Computed values

| Crystal | Space group | System | Functional | Result | experimental value |
|---|---|---|---|---|---|
| orthorhombic BaSrTi2O6 | Amm2, #38 | - | PBE | density 5.362 g/cm³; mean distance to the nearest neighbour 2.062 Å; lattice constant a 7.918 Å; lattice constant b 5.692 Å; lattice constant c 5.727 Å; mean distance from the Sr site to its 5 nearest neighbours 2.699 Å | - |
| LiSnH3 | P4mm | - | PBEsol | density 2.392 g/cm³; mean distance to the nearest neighbour 2.020 Å; lattice constant a 4.157 Å; lattice constant c 5.168 Å; mean distance from the H site to its first shell of neighbours 2.162 Å | - |
| orthorhombic CdHgZnTe3 | Imm2, #44 | - | PBEsol | density 6.554 g/cm³; mean distance to the nearest neighbour 2.729 Å; lattice constant a 4.486 Å; lattice constant b 4.493 Å; lattice constant c 19.14 Å; mean distance from the Te site to its 4 nearest neighbours 2.755 Å | - |
| cubic SrSnO3 | Pm-3m | at 5 GPa | PBE | density 6.298 g/cm³; mean distance to the nearest neighbour 2.200 Å; mean distance from the Sn site to its 6 nearest neighbours 2.031 Å | SrSnO3 (perovskite, Pnma) at ambient pressure: density 6.434 g/cm³ (from unit-cell volume) |
| CrFe2CoNi8 | P4/mmm | - | PBE | density 8.656 g/cm³; mean distance to the nearest neighbour 2.487 Å; lattice constant a 3.517 Å; lattice constant c 10.74 Å; mean distance from the Cr site to its 12 nearest neighbours 2.495 Å | - |
| hexagonal TaAs | P-62m, #189 | - | PBE | density 10.48 g/cm³; mean distance to the nearest neighbour 2.539 Å; lattice constant a 6.517 Å; lattice constant c 3.308 Å; mean distance from the As site to its 5 nearest neighbours 2.594 Å | - |
| rhombohedral HfWCTi | R3m, #160 | - | PBEsol | density 11.84 g/cm³; mean distance to the nearest neighbour 2.346 Å; lattice constant a 3.044 Å; lattice constant c 22.13 Å; mean distance from the Ti site to its 6 nearest neighbours 2.980 Å | - |
| NiAs-type NiSb | - | - | PBEsol | density 8.902 g/cm³; mean distance to the nearest neighbour 2.563 Å; lattice constant a 3.916 Å; lattice constant c 5.070 Å; mean distance from the Ni site to its 8 nearest neighbours 2.578 Å | density 8.74 g/cm³ (breithauptite, X-ray density), a = 3.942, c = 5.155 Å (NiAs type) |
| trigonal Ga4TeSe2S | P3m1, #156 | - | PBE+D3(BJ) | density 4.941 g/cm³; mean distance to the nearest neighbour 2.467 Å; lattice constant a 3.809 Å; lattice constant c 15.96 Å; mean distance from the Ga site to its 4 nearest neighbours 2.485 Å | - |
| Ga2BSbAs2 | P3m1 | - | r²SCAN | density 5.497 g/cm³; mean distance to the nearest neighbour 2.298 Å; lattice constant a 3.904 Å; lattice constant c 9.654 Å; mean distance from the B site to its 4 nearest neighbours 2.299 Å | - |
| Cd2STe | C2/m | - | PBEsol | density 6.798 g/cm³; mean distance to the nearest neighbour 2.727 Å; lattice constant a 7.057 Å; lattice constant b 12.16 Å; lattice constant c 6.935 Å; β of the conventional cell 108.8 ° | - |
| orthorhombic In2Al2PAs3 | Pmm2, #25 | - | PBEsol | density 4.534 g/cm³; mean distance to the nearest neighbour 2.469 Å; lattice constant a 4.127 Å; lattice constant b 8.231 Å; lattice constant c 5.815 Å; mean distance from the As site to its 4 nearest neighbours 2.542 Å | - |
| cubic Rb4Ca3CdCl12 | Im-3m, #229 | +1.5% [001] uniaxial strain | LDA | density 2.943 g/cm³; mean distance to the nearest neighbour 2.798 Å; shortest distance from Cd to its first shell of neighbours 2.548 Å; longest distance from Cd to its first shell of neighbours 2.599 Å; mean transverse strain -0.229 % | - |
| hcp K | P63/mmc, #194 | - | PBEsol | density 0.914 g/cm³; lattice constant c 7.579 Å | K (Im-3m): density 0.862 g/cm³ (at STP) |
| tetragonal Mg3ZnO4 | I4/mmm, #139 | - | PBE+D3(BJ) | density 2.857 g/cm³; mean distance to the nearest neighbour 1.986 Å; lattice constant a 5.634 Å; lattice constant c 7.409 Å; mean distance from the Mg site to its 4 nearest neighbours 1.988 Å | - |
| cubic Mo6GaAs | Pm-3, #200 | -1% biaxial strain parallel to (001) | PBE | density 9.928 g/cm³; mean distance to the nearest neighbour 2.537 Å; shortest distance from Mo to its first shell of neighbours 2.452 Å; longest distance from Mo to its first shell of neighbours 3.043 Å; strain normal to the (001) plane 0.725 % | - |
| trigonal ScYN2 | P3m1, #156 | - | PBE | density 4.306 g/cm³; mean distance to the nearest neighbour 2.193 Å; lattice constant a 3.867 Å; lattice constant c 4.820 Å; mean distance from the Y site to its 4 nearest neighbours 2.268 Å | - |
| MgReAs2 | R3m | - | PBE | density 6.167 g/cm³; mean distance to the nearest neighbour 2.440 Å; lattice constant a 4.139 Å; lattice constant c 19.62 Å; mean distance from the Re site to its 4 nearest neighbours 2.402 Å | - |
| orthorhombic TiV3O8 | Imm2, #44 | - | PBE | density 4.465 g/cm³; lattice constant a 6.501 Å; lattice constant b 6.502 Å; lattice constant c 11.57 Å | - |
| orthorhombic PtCu2Al | Cmmm, #65 | - | PBE | density 10.58 g/cm³; mean distance to the nearest neighbour 2.592 Å; lattice constant a 5.183 Å; lattice constant b 7.426 Å; lattice constant c 2.848 Å; mean distance from the Pt site to its 12 nearest neighbours 2.690 Å | - |
| Al2SeS | R3m | - | PBE+D3(BJ) | density 2.983 g/cm³; mean distance to the nearest neighbour 2.385 Å; lattice constant a 3.641 Å; mean distance from the Al site to its 4 nearest neighbours 2.431 Å | - |
| trigonal CsNaSnF6 | P3m1, #156 | - | PBEsol | density 4.085 g/cm³; mean distance to the nearest neighbour 2.129 Å; lattice constant a 6.153 Å; lattice constant c 4.818 Å; mean distance from the Na site to its 12 nearest neighbours 3.176 Å | - |
| orthorhombic Cd3MnS4 | Pmm2, #25 | - | r²SCAN | density 4.431 g/cm³; mean distance to the nearest neighbour 2.480 Å; lattice constant a 4.098 Å; lattice constant b 8.216 Å; lattice constant c 5.792 Å; mean distance from the S site to its 4 nearest neighbours 2.513 Å | - |
| orthorhombic Ba2SrPb3O9 | Cmmm, #65 | - | PBEsol | density 8.034 g/cm³; mean distance to the nearest neighbour 2.286 Å; lattice constant a 6.037 Å; lattice constant b 18.12 Å; lattice constant c 4.263 Å; mean distance from the Pb site to its 6 nearest neighbours 2.136 Å | - |
| wurtzite InSb | P63mc | - | PBEsol | density 5.671 g/cm³; mean distance to the nearest neighbour 2.821 Å; lattice constant a 4.599 Å; lattice constant c 7.565 Å; mean distance from the Sb site to its 4 nearest neighbours 2.823 Å | InSb (F-43m): density 5.77 g/cm³ (300 K); InSb (P63mc): a = 4.571, c = 7.522 Å (nanostructure, X-ray diffraction) |
| trigonal Ga2AlAs3 | P3m1, #156 | - | LDA | density 4.867 g/cm³; mean distance to the nearest neighbour 2.433 Å; lattice constant a 3.978 Å; lattice constant c 9.740 Å; mean distance from the As site to its 4 nearest neighbours 2.436 Å | - |
| cubic Mo2Rh | Fm-3m, #225 | - | PBEsol | density 9.444 g/cm³; mean distance to the nearest neighbour 2.563 Å; lattice constant a 5.919 Å; mean distance from the Rh site to its 8 nearest neighbours 2.563 Å | - |
| triclinic InGa2AlSb4 | P1, #1 | 80% unlike-species pairs, P1 ordering | PBE | density 5.038 g/cm³; mean distance to the nearest neighbour 2.714 Å; lattice constant a 7.743 Å; lattice constant b 8.952 Å; lattice constant c 8.956 Å | - |
| orthorhombic Ga4AsP3 | Amm2, #38 | - | PBE | density 4.305 g/cm³; mean distance to the nearest neighbour 2.396 Å; lattice constant a 3.934 Å; lattice constant b 7.870 Å; lattice constant c 11.13 Å; mean distance from the P site to its 4 nearest neighbours 2.397 Å | - |
| β-SrCN2 | - | - | r²SCAN | density 3.072 g/cm³; mean distance to the nearest neighbour 1.582 Å; lattice constant a 3.975 Å; lattice constant c 15.13 Å; mean distance from the Sr site to its 6 nearest neighbours 2.632 Å | a = 3.973, c = 15.028 Å (293 K, diffraction) |
| TlIn2 | P6/mmm | - | PBEsol | density 8.877 g/cm³; mean distance to the nearest neighbour 3.152 Å; lattice constant a 5.299 Å; lattice constant c 3.338 Å; mean distance from the In site to its 11 nearest neighbours 3.342 Å | - |
| cubic Cd3AsSb | Pm-3m, #221 | - | PBEsol | density 6.551 g/cm³; mean distance to the nearest neighbour 2.780 Å; lattice constant a 5.134 Å; mean distance from the Cd site to its 2 nearest neighbours 2.567 Å | - |